- monoclinic Pd5AuAl6 [P2/m], neutral Va(Al) center (next to 6 Al, 2 Au and 6 Pd), 24-atom cell, from the pure elements: MS-PBEl (remark: doubtful: it includes the strain energy of another functional's geometry) formation energy 1.63 eV
- (11-20)-oriented rhombohedral Rh2Co5Ni surface [R3m], 5.1 Å film: PBEsol mean distance to the nearest neighbour 2.375 Å, distance between the film's outermost nuclei 3.934 Å, shortest distance between two atoms 2.313 Å
- monoclinic LiSbO2 [P21/m]: PBEsol+D3(BJ) (remark: doubtful: it includes the strain energy of another functional's geometry) formation energy -1.63 eV per atom
- orthorhombic KAu2PSe4 [I222]: TASK median energy of the optical transitions 5.858 eV
- orthorhombic ordered In0.625Al0.375As [P222]: evGW0@r2SCAN calculated widest gap near the Fermi level 1.085 eV, calculated gap between filled and empty levels 1.085 eV
- trigonal TiSnS2Se2 [P3m1], Sb(Se) center (site 3 of 4), 1 in 16: LDA calculated gap between filled and empty levels 0.000 eV
- tetragonal Y2PtCu4Ga3 [P-4m2]: r2SCAN+SOC density of states within about 0.4 eV of the Fermi level 0.498 states/eV per atom
- Sn2Pb19S15Se6 [P1], close pair: HISS (remark: doubtful: it includes the strain energy of another functional's geometry) interaction energy of the pair (negative for attraction) -0.042 eV
- SrGeN2 [I-42d]: GLLB-SC hole mass (harmonic mean over directions) 1.483 m_e
- hexagonal Sr3NBi [P63/mmc]: HISS+SOC calculated smallest direct gap 0.814 eV [measured: Sr3NBi (Pm-3m): band gap 0.89 eV (powder, diffuse reflectance)]
- (11-20)-oriented rhombohedral SrMg2Zn2In2 surface [R-3m], 6.9 Å film: HSE06 calculated band gap 0.00 eV
- rhombohedral Cu5Ge [R32]: r2SCAN lattice constant a 4.462 Å, lattice constant c 12.57 Å
- orthorhombic TaNbRu4Rh2 [Pmm2], Ir(Ru) center (site 4 of 4), 1 in 16: N12 density of states within about 0.4 eV of the Fermi level 0.964 states/eV per atom
- Nb6O [C2/m], neutral Nb vacancy (site 2 of 2), 28-atom cell: HSE06 density of states within about 0.4 eV of the Fermi level 0.551 states/eV per atom
- Ba2CN2I2 [C2/m], (010) surface, 11.9 Å film: r2SCAN+SOC (remark: doubtful: the cells may differ in a second way, such as a distortion that only some of them made, so their differences needn't come from the stated change) calculated band gap 3.68 eV
- Mg4AuCu [I422], neutral Mg-on-Cu antisite, 48-atom cell, from the pure elements: PBEsol formation energy 0.64 eV
- (110)-oriented cubic RuRhAl2 surface [Fm-3m], 10.5 Å film: HSEsol work function 4.83 eV
- orthorhombic calcium titanate: r2SCAN volume 11.2 Å³ per atom [measured: volume 11.17 Å³/atom (diffraction)]
- (001)-oriented monoclinic Fe3Co2Ni7 surface [C2], 12.1 Å film: PBEsol work function 5.20 eV
- orthorhombic Ti3FeN [Cmcm], S(N) center, 1 in 6: r2SCAN density of states within about 0.4 eV of the Fermi level 0.624 states/eV per atom
- orthorhombic NbTa4Mo4 [Imm2]: PBEsol bulk modulus 235 GPa
- stannite CZTSe, Hf(Sn) center, 1 in 5: optB88-vdW (remark: doubtful: it includes the strain energy of another functional's geometry) substitution energy -1.89 eV
- orthorhombic RhCuAl [Fmmm]: vdW-DF density of states within about 0.4 eV of the Fermi level 0.380 states/eV per atom
- orthorhombic BaO8Cl2 [Fddd]: HSE06 calculated widest gap near the Fermi level 8.058 eV, calculated gap between filled and empty levels 8.058 eV